C6H13Cl2NO (P-1): calculated and measured properties

Volume: measured: 9.72 Å³/atom (200 K, diffraction); 9.54 Å³/atom (120 K, diffraction) | calculated: r2SCAN+rVV10 9.15 Å³/atom